At the PBE level, Cr2TeO6 (space group P42/mnm) (remark: not the ground state) shows a net magnetization of 0.7 μB per atom. At the LDA+U level, SnWO5 (space group #107) (remark: doubtful) shows a directionally averaged hole effective mass (harmonic mean) of 1.500 mₑ. According to PBEsol, SnGe (space group Pm) has a unit-cell parameter a of 7.501 Å, a b-axis lattice constant of 4.323 Å, a lattice parameter c of 10.56 Å, a mass density of 5.566 g/cm3, an average nearest-neighbor distance of 2.606 Å and a cell angle beta (conventional cell) of 90.10 degrees. At the r2SCAN level, InGa2Al3P6 (space group #6) shows a calculated minimum direct energy gap of 1.854 eV. According to PBEsol, InGa3Al2N6 (space group #156) has a formation energy per atom of -0.7 eV per atom. According to EAM (force field), TaAg (space group #65) (remark: without LO-TO splitting) has a highest phonon wavenumber at q = 0 (without LO–TO splitting) of 167 cm-1. According to PBE, Li2CdSrH6 (space group #123) has a V/N of 10 Å^3/atom. According to MS2, Ti2TaVSi4 (space group #47) ([010] axis strained uniaxially by -1.5%) has a D(E) averaged from about 0.2 eV below to about 0.2 eV above EF of 0.515 states/eV per atom. According to PBE, cubic BaSnO3 (space group #221) (-2.4% equibiaxial strain in (110)) has a mass density of 7.180 g/cm3, an average nearest-neighbor distance of 2.222 Å, a shortest bond length from Sn to its first coordination sphere of 2.037 Å, a longest Sn–neighbour distance in the first coordination sphere of 2.078 Å and a strain perpendicular to the (110) plane of 1.466 %. In the lab, unstrained BaSnO3 (Pm-3m) shows a density of 7.23 g/cm³ (calculated from lattice parameter). According to PBEsol, TaWMo2P4 (space group #25) has a D(E) averaged from about 0.2 eV below to about 0.2 eV above EF of 0.366 states/eV per atom. At the revTPSS level, Pb2TiNbO6 (space group #123) shows a D(E) averaged from about 0.2 eV below to about 0.2 eV above EF of 0.239 states/eV per atom. According to MACE-MPA-0 (machine-learned potential), HfSnO4 (space group #18) has a formation energy per atom of -2.7 eV per atom. According to PET-OMat-S (machine-learned potential), ordered Hf0.25Ti0.75Si2 (space group #38) has a lowest zone-centre optic mode frequency (negative when imaginary) of 144.9 cm-1. According to revPBE, HfZrN2 (space group P4/mmm) (remark: without LO-TO splitting) has a highest phonon wavenumber at q = 0 (without LO–TO splitting) of 489 cm-1. According to MACE-MPA-0 (machine-learned potential), TaTiN2 (space group #174) has a GH of 109.8 GPa, a VRH Young's modulus of 290.5 GPa, an elastic modulus C11 of 416.7 GPa, an elastic modulus C12 of 225.2 GPa, an elastic modulus C13 of 164.0 GPa and an elastic modulus C33 of 521.5 GPa. At the PBE level, 4H-ZnS (space group #186) (-1.5% equibiaxial strain in (0001)) shows a V/N of 20 Å^3/atom. Experiment gives unstrained ZnS (4-layer polytype, P63mc) a volume of 19.81 Å³/atom (diffraction). According to revPBE+D3(BJ), In2GaAlS6 (space group #187) (external pressure of 3 GPa) has a CBM effective mass of 0.12 mₑ. At the WC level, La2NiZnS6 (space group R-3) (at 4 GPa) shows a density of states at the Fermi level of 0.458 states/eV per atom. At the GW (G₀W₀@PBE) level, Ga6P5As (space group #156) shows a calculated minimum direct energy gap of 2.092 eV. According to r2SCAN, β-Mg2P2O7 has a CBM effective mass of 0.47 mₑ. At the MACE-MPA-0 (machine-learned potential) level, CdMgSSe (space group Pmm2) shows a V/N of 27 Å^3/atom. At the TPSS level, Ba2ZrTiO6 (space group #225) ([111] axis strained uniaxially by -1.5%) shows a directionally averaged hole effective mass (harmonic mean) of 1.222 mₑ. According to PBE, Au4Ag2Pd3Sb3 (space group P3m1) has a mass density of 10.21 g/cm3, an average nearest-neighbor distance of 2.706 Å, a unit-cell parameter a of 4.370 Å, a lattice parameter c of 16.61 Å and an average distance from the Ag site to its first coordination shell of 2.808 Å. At the GW (G₀W₀@PBE) level, ordered Mg0.75Zn0.25O (space group #47) ([100] axis strained uniaxially by -3%) shows a calculated electronic band gap of 5.4 eV. At the GFN1-xTB (tight binding) level, ordered W0.25Mo0.75S2 (space group #25) (+2% equibiaxial strain in (010)) (remark: doubtful: it relaxed to a cell whose proportions differ from the given one's by over 8%) shows a V/N of 18 Å^3/atom. At the HSE06@PBE level, double perovskite LiSr2ReO6 (space group #225) shows a calculated electronic band gap of 3.4 eV. According to LDA, K2CdF2Cl2 (space group #123) (remark: doubtful: it includes the strain energy of another functional's geometry) has a formation energy per atom of -2.2 eV per atom. According to GFN1-xTB (tight binding), ordered Zr0.25Ti1.75N (space group #8) (+2% biaxial strain in (001), no Poisson relaxation) (remark: doubtful: it relaxed to a cell whose proportions differ from the given one's by over 8%) has an elastic strain energy of 13.97 meV atom⁻¹ and an average in-plane normal stress (+ tensile, − compressive) of 7.914 GPa. At the AM05 level, TaNbO5 (space group #26) ([010] axis strained uniaxially by +0.75%) (remark: doubtful) shows a CBM effective mass of 0.72 mₑ. At the r2SCAN level, Al2ScInN4 (space group P2/m) (+1.6% uniaxial strain along [001]) shows an elastic strain energy of 3.137 meV atom⁻¹ and a uniaxial stress σ (positive in tension) of 6.331 GPa. According to PBEsol, HfZrWMo3 (space group #160) (+1.5% equibiaxial strain in (0001)) has a strain perpendicular to the (0001) plane of -1.489 %. According to LDA, a two-dimensional (2D) nanosheet of ZrSSe (remark: doubtful) has an electron affinity of 5.4 eV.